Simulation summary

At the LDA level, Al3SbAs2 [P3m1] ([11-20], [1-100] shear strain component = +6.75%) (remark: without LO-TO splitting) shows a highest Γ-point phonon frequency of 375 cm-1.

At the PBE level, the lanthanum lutetium scandium oxide LaLuSc2O6 [P4/mmm] shows a CBM effective mass of 0.68 m₀.

At the PBE level, indium antimonide (InSb) (uniaxial [001] strain of +2%) shows a D_calc of 5.409 g/cm^3, a nearest-neighbor distance averaged over all atoms of 2.868 Å, a d_min(Sb–first shell) of 2.868 Å, a maximum distance from Sb to its first-shell neighbors of 2.868 Å and a strain averaged over the two transverse directions of -0.665 %. In experiments on unstrained InSb (F-43m), the density is 5.78 g/cm³ (300 K).

According to PBE, the platinum palladium nickel silicide PtPd2NiSi4 [Pm] ((001)-plane biaxial strain: -0.75%) has a lattice constant a of 5.478 Å, a b-axis length of 3.477 Å, a cell parameter along the c axis of 6.034 Å, a D_calc of 8.366 g/cm^3, a nearest-neighbor distance averaged over all atoms of 2.393 Å and a d_min(Ni–first shell) of 2.358 Å.

At the r2SCAN level, intermetallic Hf2Au [I4/mmm] shows a density of electronic states g(E) within roughly 0.2 eV on either side of the Fermi level of 0.305 states/eV per atom and a ⟨vF⟩ of 5.537 10⁵ m/s.

According to PET-OMat-S (machine-learned potential), the aluminum selenide Al6Se7 [P21/m] has an E_form of -0.63 eV per atom.

According to PBE+U, intermetallic Gd4CuSn8 [Pmm2] has a maximum local spin moment of 6.940 Bohr magnetons.

At the PBEsol level, HZO (HfZrO4) [Cmmm] (-3% (001) biaxial strain, out-of-plane dimension fixed) shows a nearest-neighbor distance averaged over all atoms of 2.028 Å, a d_min(O–first shell) of 2.016 Å and a maximum distance from O to its first-shell neighbors of 2.066 Å.

According to PBE, the zirconium molybdenum phosphide ZrMoP2 [Imm2] (uniaxial [001] strain of +1%) has a density of electronic states g(E) within roughly 0.2 eV on either side of the Fermi level of 0.293 states/eV per atom.

According to PBEsol, a sheet of FeTaSe4 (+1.2% uniaxial strain along a shortest lattice vector) has a work function φ of 4.83 eV.

According to PBE+D3(BJ), K2Ga2S3Se [P3m1] has a D_calc of 3.222 g/cm^3, a nearest-neighbor distance averaged over all atoms of 2.449 Å, a lattice constant a of 3.897 Å, a cell parameter along the c axis of 15.39 Å and an average distance from the K site to its 4 nearest neighbors of 3.074 Å.

At the PBEsol level, YTaO4 [P-4m2] (at 1.5 GPa) shows a cell volume per atom of 11.1 A^3/atom. As measured, YTaO4 (P2/c) at ambient pressure has a volume of 12.22 Å³/atom (diffraction).

At the PBE level, ferroelectric lithium niobate [R3c] ([1-100], [0001] shear strain component = +2.25%) shows a calculated minimum direct band gap of 3.481 eV. Measurements on unstrained LiNbO3 (R3c) find a smallest direct gap of 4.0 eV (single crystal, 298 K, direct transition).

According to rev-vdW-DF2, TlSbPF [R3m] (uniaxial [1-100] strain of +0.75%) has a lattice constant a of 3.884 Å, a cell parameter along the c axis of 21.94 Å, a D_calc of 6.569 g/cm^3, a nearest-neighbor distance averaged over all atoms of 2.608 Å, a d_min(F–first shell) of 2.582 Å and a maximum distance from F to its first-shell neighbors of 2.586 Å.

According to WC, CuAl3 [C2/m] has a density of electronic states g(E) within roughly 0.2 eV on either side of the Fermi level of 0.348 states/eV per atom and a ⟨vF⟩ of 11.01 10⁵ m/s.

According to PBE+D3(BJ), the titanium tin selenide TiSn2Se6 [C2/m] (uniaxial [010] strain of -1%) has a calculated E_gap of 0.00 eV.